First-principles data

columbite Nb2MgO6 was studied in HSE06, where its calculated minimum vertical gap between the valence and conduction bands equals 5.30 eV, its density ρ equals 5.00 g cm⁻³ and its decomposition energy ΔEd (compound minus competing phases) equals -43 meV/atom. As measured, Nb2MgO6 (Pbcn) has an optical gap of 4.2 eV (single crystal, 15 K, optical absorption edge) and a density of 5.04 g/cm³ (columbite). Within r²SCAN, BeZn4S5 (space group I-4m2) is found to have a shear modulus G of 40 GPa and a Young's modulus of 103 GPa. The (13-4) surface of SrCoRuO5 (space group C2/c) was studied in r²SCAN (remark: perhaps lowered by a distortion), where its surface energy per unit area equals 1.06 J/m2. Within r²SCAN+U, SrFe2O4 (space group P21/c) is found to have a net magnetic moment per magnetic atom with unconstrained spin directions of 0.00 Bohr magnetons. K2Al2O7H6 (space group Aea2) was studied in r²SCAN, quasi-harmonic to first order, where its r²SCAN orientation-averaged coefficient of linear thermal expansion at 300 K equals 27.0 10⁻⁶/K, its thermodynamic Gruneisen parameter γth at T = 300 K from the r2SCAN meta-GGA equals 1.18 and its isochoric temperature derivative of pressure at 300 K from r2SCAN equals 2.52 MPa/K. Within r²SCAN, the (001) surface of Ni5O4(AsO4)2 (space group C2/m) is found to have a surface energy per unit area of 1.07 J/m2. Within r²SCAN, the (100) surface of half-Heusler PtYSb is found to have a surface energy per unit area of 1.20 J/m2. Ti3O13P3 (space group P21/m) was studied in r²SCAN+U, where its magnetic moment equals 0.00 μB per atom. YTiB4 (space group Pbam) was studied in r²SCAN, where its shear modulus G equals 176 GPa and its Young's modulus equals 406 GPa. The (0001) surface of Y5Ge3 (space group P63/mcm) was studied in r²SCAN, where its work function φ equals 2.34 eV. The (10-2) surface of Mn3As2O8 (space group P21/c) was studied in r²SCAN+U, where its surface energy per unit area equals 0.55 J/m2. Pt3Si (space group Pnma) was studied in r²SCAN, where its volume per atom equals 14.8 Å^3/atom. Within r²SCAN, BiLaO3 (space group R3c) is found to have a shear modulus G of 18 GPa and a Young's modulus of 48 GPa. CaLiI3 (space group P21/m) was studied in r²SCAN+rVV10, where its density ρ equals 3.81 g cm⁻³, its decomposition energy ΔEd (compound minus competing phases) equals 17 meV/atom and its cohesion energy equals 3.26 eV/atom. Ga2Mg2SrN4 (space group Cm) was studied in r²SCAN, where its B0 equals 129 GPa. Within the RPA on formation and cohesion (on r²SCAN's orbitals), InPt (space group C2/m) (remark: from fcc In) is found to have a ΔEf^RPA of -0.554 eV/atom. Within PBEsol+DMFT at 600 K, Sr2CoGe2O7 (space group C2/c) is found to have a magnetic-ion share of the DOS at whichever edge of that gap has the smaller share of 1 %. Within r²SCAN, CoIr (space group P-6m2) is found to have a magnetic moment of 1.30 μB per atom. Within r²SCAN, the (010) surface of Co2Sm3Ge3 (space group Cmcm) is found to have a work function φ of 2.66 eV. Ag2Y3 (space group P4/mbm) (no spin) was studied in r²SCAN, where its volume per atom equals 26.1 Å^3/atom. Within derived from r²SCAN and from AFQMC on cohesion (with the RPA's size correction), Ti2Sc2O7 (space group C2/m) is found to have an E_coh/V (AFQMC) of 0.5217 eV/Å³. MgBeSi2P4 (space group I-4) was studied in r²SCAN (remark: the crystal is unstable), where its energy release (−ΔE) on reactive uptake of O2 equals 10.09 eV per molecule. Ti3SnO8 (space group Cmmm) was studied in r²SCAN, where its density ρ equals 4.99 g cm⁻³, its decomposition energy ΔEd (compound minus competing phases) equals 35 meV/atom and its cohesion energy equals 6.26 eV/atom. spinel Ga2CdO4 (space group Fd-3m) was studied in r²SCAN, where its B0 equals 182 GPa. Within HSE06, Sr4Ba3O7 (space group R-3m) is found to have a calculated minimum vertical gap between the valence and conduction bands of 4.05 eV. Within r²SCAN, ordered MgTe0.2Se0.8 (space group Immm) is found to have a magnetic moment of 0.00 μB per atom. Within r²SCAN, NaIrF6 (space group R-3) (remark: the magnetic order is undecided) is found to have a magnetic moment of 0.00 μB per atom. Within r²SCAN, the (132) surface of thortveitite-type In2Ge2O7 (space group C2/m) is found to have a surface energy per unit area of 1.18 J/m2. Within r²SCAN, Al2CoFe2B2 (space group Cmmm) (remark: the magnetic order is undecided) is found to have a largest atomic magnetic moment of 1.82 Bohr magnetons, a magnetic polarization J of 0.00 T, a magnitude of the spin polarisation P at the Fermi energy of 0.00 % and a magnetic energy difference ΔE = E_other − EFM (lowest-energy other order) of -1 meV per magnetic atom. Ti4Na2O9 (space group C2/m) was studied in r²SCAN+U, where its density ρ equals 3.42 g cm⁻³ and its decomposition energy ΔEd (compound minus competing phases) equals 32 meV/atom. Within HSE06 fit to orders, Monte Carlo, Co2Te3O8 (space group C2/c) (transition: Néel) is found to have a Néel temperature from HSE06 energy mapping of 30 K. Within HSE06, Nb2La3N6 (space group I4/mmm) is found to have a HSE06 bulk modulus of 168 GPa, a shear modulus calculated with the HSE06 hybrid functional of 84 GPa and a HSE06 Young's modulus of 215 GPa.